Q: What does DFT (PBE) give for GaAl2P3 (space group P3m1) (on the lattice of GaAl2As3)?
A: The lowest optical phonon frequency at Γ (imaginary shown as negative) is 88.08 cm-1.

Task: estimate the HSE06@PBE result for 3C-SiC (space group F-43m) (+3% uniaxial strain along [110]).
Answer: calculated minimum direct band gap 5.475 eV
As measured, unstrained SiC (3C, F-43m) has a smallest direct gap of 6.0 eV (298 K).

Task: estimate the MACE-MPA-0 (machine-learned potential) result for hexagonal RuMoCN (space group P-6m2).
Answer: G<sub>H</sub> 86.31 GPa, polycrystalline Young's modulus (Hill) 235.4 GPa, C<sub>11</sub> 411.1 GPa, C<sub>12</sub> 199.1 GPa, C<sub>13</sub> 201.6 GPa and C<sub>33</sub> 601.6 GPa

Task: estimate the DFT (PBE) result for orthorhombic HoCr<sub>2</sub>Fe<sub>10</sub> (space group Immm).
Answer: V/N 12.6 Å³/atom

Task: estimate the DFT (PBE) result for fcc Ir (space group Fm-3m).
Answer: V/N 14.5 Å³/atom
As measured, it has a volume of 14.15 Å³/atom (diffraction).

Task: estimate the PET-OMat-S+D3(BJ) (machine-learned potential) result for a two-dimensional structure of ZrSnSe<sub>4</sub> (in-plane ε<sub>xx</sub> = ε<sub>yy</sub> = +6%) (remark: without LO-TO splitting).
Answer: highest phonon wavenumber at q = 0 (without LO–TO splitting) 221 cm-1

Q: What does DFT (PBE) give for MnCoSn2O6 (space group R3) (+3% biaxial strain in the (0001) plane) (remark: not the ground state)?
A: The a is 5.550 angstrom, the c-axis lattice parameter is 13.83 angstrom, the theoretical density is 6.040 g/cm³, the mean distance to the closest neighbouring atom is 2.104 angstrom, the minimum first-shell coordination distance d<sub>min</sub> of O is 2.097 angstrom and the largest O–ligand distance in the first coordination shell is 2.410 angstrom.

Q: What does HSE06@PBE give for tetragonal HfSn<sub>3</sub>O<sub>6</sub> (space group P4/mmm)?
A: The calculated energy gap is 2.83 eV.

Task: estimate the DFT (PBEsol) result for a two-dimensional structure of ordered Sn<sub>0.5</sub>Ge<sub>0.5</sub>Te.
Answer: in-plane ⟨Y<sub>2D</sub>⟩ 41.06 N/m

Q: What does DFT (PBEsol) give for scrutinyite-type tin(IV) oxide (uniaxial [100] strain of -1.5%)?
A: The static ε<sub>r</sub> is 12.9.
Experiment gives unstrained SnO2 (P42/mnm) a static permittivity of 12.5.

Q: What does WC give for trigonal Ga<sub>2</sub>AlAsSb<sub>2</sub> (space group P3m1)?
A: The calculated energy gap is 0.00 eV.

Task: estimate the DFT (PBE) result for CaPbSn2O6 (space group P4/mmm) (remark: doubtful: it includes the strain energy of another functional's geometry).
Answer: formation enthalpy -1.69 eV/atom

Q: What does DFT (PBEsol) give for GeSi5N8 (space group Pm) (remark: doubtful: it includes the strain energy of another functional's geometry)?
A: The formation enthalpy is -1.03 eV/atom.

Q: What does DFT (PBEsol) give for tetragonal Sr<sub>2</sub>RuZrO<sub>6</sub> (space group I4/m)?
A: The net magnetization is 0.20 Bohr magnetons per atom.

Task: estimate the LAK result for tetragonal BaPbSn<sub>2</sub>O<sub>6</sub> (space group P4/mmm).
Answer: conduction-band effective mass 0.26 m0

Q: What does HSE06 hybrid DFT give for rhombohedral Mg<sub>2</sub>ZrHfS<sub>6</sub> (space group R3)?
A: The calculated minimum direct band gap is 2.940 eV.